## (0001)-oriented alpha-gallia surface, 9.0 Å thin film
rSCAN results
calculated smallest direct gap: 3.614 eV
measured: bulk Ga2O3 (α (corundum), R-3c): smallest direct gap 5.3 eV

## 3R-tungsten disulphide, two-dimensional structure, 5-layer-thick film
rVV10 results
calculated smallest direct gap: 1.611 eV
measured: bulk WS2 (3R, R3m): smallest direct gap 2.06 eV (77 K, A exciton transition energy, exciton binding not added)

## (010)-oriented monoclinic ordered InP₀.₇₅As₀.₂₅ surface [Cm], 8.4 Å thin film
HSE06@PBE results
calculated smallest direct gap: 1.969 eV

## orthorhombic ordered In₀.₅Ga₀.₅N [Pmc2₁]
GGA-PBEsol results
calculated smallest direct gap: 0.357 eV
measured: In0.5Ga0.5N (alloy, wurtzite, P63mc): band gap 1.75 eV (film, 295 K, optical absorption)

## (010)-oriented orthorhombic ordered Ge₀.₅Si₀.₅O₂ surface [Cmmm], 9.2 Å thin film
HSE06@PBE results
calculated smallest direct gap: 3.921 eV

## (010)-oriented monoclinic ordered Ga₀.₂₅Al₀.₇₅As surface [Cm], 8.0 Å thin film
DFT-LDA results
calculated smallest direct gap: 1.635 eV
measured: bulk Ga0.25Al0.75As (alloy, F-43m): smallest direct gap 2.42 eV (300 K, Schottky barrier photoresponse)

## In5GaSe4S2 [Cm]
r2SCAN+D3(BJ) results
calculated smallest direct gap: 0.948 eV

## SnSiO4 [C2221], (110) surface, 5.1 Å film
HSE06@PBE results
calculated smallest direct gap: 4.656 eV

## (11-20)-oriented hexagonal La₂SSe₂ surface [P-6m2], 7.0 Å thin film
GGA-PBEsol results
calculated smallest direct gap: 0.542 eV

## (11-20)-oriented rhombohedral In₂CTe surface [R3m], 3.9 Å thin film
DFT-LDA results
calculated smallest direct gap: 1.211 eV

## monoclinic TlAlBr₄ [C2/m]
PBE0@PBE results
calculated smallest direct gap: 4.830 eV

## (11-20)-oriented rhombohedral ordered Sc₀.₅Al₀.₅N surface [R-3m], 4.6 Å thin film
SCAN results
remark: doubtful: the gap is so narrow that the bands may be crossed or inverted
calculated smallest direct gap: 0.121 eV

## W2S3Se [Cm], sheet, 3 layers
PBE+D3(BJ) results
calculated smallest direct gap: 0.896 eV

## orthorhombic aluminum oxide chloride [Pmmn]
HSE06@PBE results
calculated smallest direct gap: 7.623 eV

## GeSi3 [Cmcm]
HSE results
calculated smallest direct gap: 1.217 eV

## zirconium oxide, slab model of the (100) surface, ~9 Å thick, outermost Zr replaced by Sn
GLLB-SC results
calculated smallest direct gap: 2.424 eV

## pyrite-type zinc diselenide
HSE06@PBE results
calculated smallest direct gap: 1.775 eV

## (11-20)-oriented trigonal ordered In₀.₅Ga₀.₅P surface [P3m1], 4.0 Å thin film
HSE06@PBE results
calculated smallest direct gap: 2.686 eV
measured: bulk In0.5Ga0.5P (alloy, F-43m): band gap 1.9 eV (295 K)

## (100)-oriented tetragonal GaNO₄ surface [I-4], 4.5 Å thin film
GGA-PBE results
calculated smallest direct gap: 3.361 eV

## In2GaAs3 [P3m1], (11-20) surface, 8.4 Å film
HSEsol results
calculated smallest direct gap: 1.596 eV

## (100)-oriented tetragonal ordered Ga₀.₈Al₀.₂As surface [I-4], 18.2 Å thin film
GGA-PBE results
calculated smallest direct gap: 0.976 eV
measured: Ga0.8Al0.2As (alloy, F-43m): band gap 1.76 eV (film, low temperature, -400 mV bias, photocurrent onset)

## hexagonal indium monosulfide [P6₃/mmc], two-dimensional structure, 4-layer-thick film
optB86b-vdW results
calculated smallest direct gap: 1.066 eV
measured: bulk InS (β, orthorhombic): smallest direct gap 2.58 eV

## hexagonal bismuth telluride iodide [P6₃mc], two-dimensional structure, 4-layer-thick film
PBE+D3(BJ) results
calculated smallest direct gap: 0.557 eV
measured: bulk BiTeI (P-3m1): band gap 0.38 eV

## (100)-oriented orthorhombic Si₂CGe surface [Pmn2₁], 6.7 Å thin film
r²SCAN results
calculated smallest direct gap: 0.931 eV

## chalcopyrite copper gallium selenide
PBE+D3 results
remark: doubtful: the gap is so narrow that the bands may be crossed or inverted
calculated smallest direct gap: 0.092 eV
measured: band gap 1.68 eV (bulk)

## (001)-oriented magnesia surface, 12.5 Å thin film
GGA-PBE results
calculated smallest direct gap: 3.754 eV
measured: bulk MgO (Fm-3m): band gap 7.8 eV

## (100)-oriented orthorhombic lithium gallium sulfide surface [Pmn2₁], 9.5 Å thin film
HSE06@PBE results
calculated smallest direct gap: 3.651 eV
measured: bulk LiGaS2 (orthorhombic Pna21): band gap 4.15 eV (single crystal, optical absorption)

## (010)-oriented monoclinic ordered Hf₀.₅Ti₀.₅O₂ surface [P2₁/m], 5.5 Å thin film
GGA-PBEsol results
calculated smallest direct gap: 3.526 eV

## MgCd2ZnS4 [P3m1]
HSE06@PBE results
calculated smallest direct gap: 2.549 eV

## (100)-oriented tetragonal AgBiOTe surface [P4/nmm], 8.1 Å thin film
GGA-PBE results
calculated smallest direct gap: 0.343 eV

## (001)-oriented NaCl-type potassium iodide surface, 17.5 Å thin film
GGA-PBE results
calculated smallest direct gap: 3.891 eV
measured: bulk KI (Fm-3m): band gap 6.32 eV (from Wannier series limit, n=1 and 2 lines, optical exciton series)

## (10-10)-oriented trigonal Al₅InSb₆ surface [P31m], 13.1 Å thin film
DFT-LDA results
calculated smallest direct gap: 1.255 eV